Computed values

Formula & Space group & System & experiment & Functional & Remark & Result \\
\hline
Mn2Sb2O7 & Fd-3m & neutral Sb-on-Mn antisite, 44-atom cell & - & DFT-HSE06 & not the ground state & net spin moment of the cell 34.98 μB; largest spin moment on one atom 4.520 μB \\
In2Al3P5 & Cm & neutral Al vacancy (site 2 of 3), 30-atom cell & - & DFT-r2SCAN & doubtful: the moment doesn't fit the electron count, so bands are partly filled on this k-mesh & net spin moment of the cell 2.757 μB; largest spin moment on one atom 0.319 μB \\
MoSnPtS6 & P312, #149 & 2D sheet, 2 layers & - & DFT-HSE06 & - & calculated smallest direct gap 0.503 eV \\
MoP & Pnma, #62 & - & - & MACE-MPA-0 (machine-learned potential) & - & formation energy -0.63 eV/atom \\
ZnAuSrSi2 & I-4m2, #119 & neutral Au-site vacancy, 25-atom cell & - & r2SCAN+SOC & - & density of states within about 0.4 eV of the Fermi level 0.245 states/eV per atom \\
Pd5Au3 & Cmmm & - & - & OFR2 & - & density of states within about 0.4 eV of the Fermi level 1.176 states/eV per atom \\
Pb4F7I & Cmcm, #63 & neutral F-site vacancy (11-fold site), 24-atom cell & - & r2SCAN+rVV10 & - & net spin moment of the cell 1 μB; largest spin moment on one atom 0.072 μB \\
chalcopyrite SnCdAs2 & - & Ag substituting for Cd, 1 in 8 & - & DFT-r2SCAN & doubtful & net spin moment of the cell 0.249 μB; largest spin moment on one atom 0.028 μB \\
SnRbCl3 & P2_1/m, #11 & (001) facet, 7.8 Å film & - & DFT-PBEsol & - & ionization potential 5.66 eV \\
ScSbNi2O6 & R3, #146 & Ge substituting for Ni (site 2 of 2), 1 in 8 & - & OFR2 & doubtful: it includes the strain energy of another functional's geometry & substitution energy 1.20 eV \\
CuCsBr3 & I4/mmm, #139 & (100) facet, 3.7 Å film & bulk CuCsBr3 (orthorhombic, face-sharing octahedral dimers, C2221): band gap 1.8 eV (powder, 300 K, diffuse reflectance UV-Vis) & DFT-r2SCAN & - & calculated band gap 0.00 eV \\
Al2Mg6Sr & P4/mmm, #123 & neutral Al-site vacancy, 72-atom cell, from the pure elements & - & WC & doubtful: it includes the strain energy of another functional's geometry & formation energy 0.74 eV \\